r2SCAN gives Co2Ge (Pnma) a volume of 11.3 A^3/atom.
r2SCAN+U predicts that Ba1 Mn2 O4 (P21/c) has a volume of 14.3 A^3/atom.
r2SCAN gives cadmium monoxide (Fm-3m) a volume of 13.0 A^3/atom. In the lab, CdO (Fm-3m) shows a volume of 12.94 Å³/atom (diffraction).
r2SCAN+U gives Ir1 O5 V1 (Pnma) a volume of 13.4 A^3/atom.
r2SCAN+rVV10 gives P6 Sn2 Sr5 (Pbam) a volume of 26.8 A^3/atom.
r2SCAN gives Bi1 O6 V1 Zn2 (P-1) a volume of 13.0 A^3/atom.
r2SCAN predicts that Cd5OS4 (I-4m2) has a volume of 23.1 A^3/atom.
r2SCAN gives Pd2 Si1 Y1 (Pnma) a volume of 17.5 A^3/atom.
r2SCAN predicts that La3ZrPd12 (Im-3m) has a volume of 17.9 A^3/atom.
r2SCAN gives CuAl2-type iron digermanide a volume of 14.3 A^3/atom.
r2SCAN predicts that B2 Fe5 (C2/c) has a volume of 9.8 A^3/atom.
r2SCAN+rVV10 predicts that Hf1 Rb4 S4 (I-42m) has a volume of 42.6 A^3/atom.
r2SCAN gives wurtzstannite copper zinc silicon selenide a volume of 21.1 A^3/atom.
r2SCAN predicts that Ir2 O1 Sc6 (P21/c) has a volume of 18.6 A^3/atom.
r2SCAN+rVV10 predicts that Ta8 Tc1 (I4/mmm) has a volume of 17.4 A^3/atom.
r2SCAN predicts that N1 O1 Ti6 (P-31c) has a volume of 13.6 A^3/atom.
r2SCAN gives Hf3 Ru4 Ta1 (P4/mmm) a volume of 16.5 A^3/atom.
r2SCAN gives Be2 Tl1 Zr2 (Cmmm) a volume of 17.0 A^3/atom.
r2SCAN gives La2 O2 Zn1 (I4/mmm) a volume of 21.9 A^3/atom.
r2SCAN gives Ba4 N4 U1 (C2/m) a volume of 26.7 A^3/atom.
r2SCANh gives Al2 Ge2 O7 (C2/c) a volume of 11.4 A^3/atom. Experiment gives it a volume of 11.39 Å³/atom (diffraction).
r2SCAN gives Hf4 N3 (R-3m) a volume of 13.2 A^3/atom.
r2SCAN predicts that Pb2O(SeO4) (C2/m) has a volume of 16.6 A^3/atom.
r2SCAN predicts that Cu1 Li3 Ni4 (Pmna) has a volume of 10.9 A^3/atom.